Calculated properties

BiK₄Li₂Sb (Amm2) | HSE06+D3 | computed lowest direct bandgap 1.49 eV | volumetric mass density 3.13 g/cm^3 | energy relative to competing phases 61 meV per atom
KO₂Sb (C2/c) | HSE | computed lowest direct bandgap 2.93 eV
GaI₂Na (Cmcm) | HSE | computed lowest direct bandgap 2.34 eV
HgO₂Sr (R-3m) | HSE | computed lowest direct bandgap 4.23 eV
F₆PtZn (R-3) | PBE0 | computed lowest direct bandgap 5.11 eV | volumetric mass density 5.97 g/cm^3 [measured: density 6.31 g/cm³ (LiSbF6 type, powder)]
chalcopyrite-type N₂NaP | HSE | computed lowest direct bandgap 6.32 eV
ErNaSe₂ (R-3m) | HSE (remark: 4f levels left out) | computed lowest direct bandgap 3.80 eV
CsCuAu2S2 (C2/m) | HSE | computed lowest direct bandgap 0.79 eV
CdCl₄Li₂ (Imma) | HSE | computed lowest direct bandgap 5.17 eV
AgBiP2S6 (P-1) | HSE06+D3 | computed lowest direct bandgap 2.17 eV | volumetric mass density 4.58 g/cm^3 | energy relative to competing phases -17 meV per atom [measured: band gap 1.7 eV (powder, 295 K, diffuse reflectance)]
orthorhombic BiSbSe₃ | HSE | computed lowest direct bandgap 1.42 eV
PtSe₄Tl₂ (I4/m) | HSE | computed lowest direct bandgap 0.62 eV
Cl₆Cu₂Hf (P-3) | HSE | computed lowest direct bandgap 3.59 eV
LiO₂Sc (I4₁/amd) | HSE | computed lowest direct bandgap 5.78 eV
elpasolite Cs2KInF6 (Fm-3m) | HSE | computed lowest direct bandgap 8.03 eV
wurtzite MgSe | HSE | computed lowest direct bandgap 3.64 eV | computed Eg (with SOC) 3.52 eV [measured: MgSe (zinc blende, F-43m): band gap 4.05 eV (300 K)]